Simulation summary

| Compound | Symmetry | Case | Functional | Result | lab value |
|---|---|---|---|---|---|
| hcp Cu | P63/mmc | +3% biaxial strain in the (11-20) plane | GGA-PBEsol | lattice parameter along the a axis 2.551 Å; c-axis lattice parameter 4.261 Å; crystallographic density Dx 9.017 g/cm^3; average nearest-neighbor distance 2.457 Å; shortest Cu–neighbor distance in the first coordination shell 2.457 Å; longest Cu bond length in the first coordination shell 2.586 Å | unstrained Cu (native copper, Fm-3m): density = 8.95 g/cm³ |
| orthorhombic NiSiTi | - | +1.5% uniaxial strain along [010] | GGA-PBE | lattice parameter along the a axis 6.128 Å; length of lattice vector b 3.718 Å; c-axis lattice parameter 7.000 Å; crystallographic density Dx 5.606 g/cm^3; average nearest-neighbor distance 2.412 Å; shortest Si–neighbor distance in the first coordination shell 2.319 Å | NiSiTi (Pnma): a = 6.139 Å (powder, Guinier X-ray diffraction, on the paper's own axes) |
| cubic F6MnRb2 | - | -0.8% biaxial strain in the (111) plane | GGA-PBEsol | lattice parameter along the a axis 8.437 Å; crystallographic density Dx 3.760 g/cm^3; average nearest-neighbor distance 2.079 Å; shortest Mn–neighbor distance in the first coordination shell 1.821 Å; longest Mn bond length in the first coordination shell 1.821 Å; strain component in the direction normal to (111) 0.643 % | unstrained F6MnRb2 (cubic, K2PtCl6 type, Fm-3m): a = 8.43 Å (X-ray powder diffraction), density = 3.7 g/cm³ (flotation) |
| PtGe2 | Pnnm | - | GGA-PBE | lattice parameter along the a axis 5.830 Å; length of lattice vector b 6.281 Å; c-axis lattice parameter 2.980 Å; crystallographic density Dx 10.36 g/cm^3; average nearest-neighbor distance 2.532 Å; shortest Pt–neighbor distance in the first coordination shell 2.532 Å | a = 5.779, b = 6.197, c = 2.914 Å (diffraction, on the paper's own axes) |
| Co5B2Si2 | P63/mmc | - | GGA-PBE | lattice parameter along the a axis 3.443 Å; c-axis lattice parameter 18.30 Å | - |
| chalcopyrite MgSiN2 | I-42d | - | GGA-PBEsol | lattice parameter along the a axis 4.609 Å; c-axis lattice parameter 7.994 Å; crystallographic density Dx 3.146 g/cm^3; average nearest-neighbor distance 1.840 Å | MgSiN2 (Pna21): density = 3.12 g/cm³ (X-ray density, X-ray powder diffraction) |
| rock salt PbSe | - | - | GGA-PBE | lattice parameter along the a axis 6.209 Å; crystallographic density Dx 7.942 g/cm^3; average nearest-neighbor distance 3.104 Å | a = 6.12 Å (cubic, 298 K), density = 8.26 g/cm³ (rock salt) |
| Fe7Ge4 | P-6m2 | +0.5% biaxial strain in the (11-20) plane | GGA-PBE | lattice parameter along the a axis 4.075 Å; c-axis lattice parameter 9.995 Å; crystallographic density Dx 7.911 g/cm^3; average nearest-neighbor distance 2.396 Å; shortest Ge–neighbor distance in the first coordination shell 2.344 Å; longest Ge bond length in the first coordination shell 2.697 Å | - |